First-principles data

Crystal	Space group	Case	Theory	Theoretical band gap [eV]	observed
AlAuNb	I4mm, #107	-	MS2	0.00	-
BiIn4Sb2Se	I-42m, #121	(100) plane strained biaxially by -1%	DFT-HSE06	0.00	-
fluorite calcium fluoride	-	under uniaxial strain of -1.5% in the [111] direction	HSE12s	9.97	unstrained CaF2 (Fm-3m): band gap 11.92 eV
NaScTe2	P-3m1	-	TASK	1.49	NaScTe2 (R-3m): band gap 1.2 eV (powder, optical absorption)
CsI2	C2/m, #12	(100) plane strained biaxially by -2%	DFT (LDA)	1.54	-
silicon carbide	P3m1, #156	under uniaxial strain of +3% in the [11-20] direction	DFT-r2SCAN	1.79	unstrained SiC (6H, P63mc): band gap 3.0 eV (300 K)
MnAlF5	Immm	+2.4% biaxial strain in the (100) plane	PBEsol+U+SOC	4.42	-
BiLiOSe	P4/nmm, #129	-	r2SCAN+D3(BJ)	1.64	-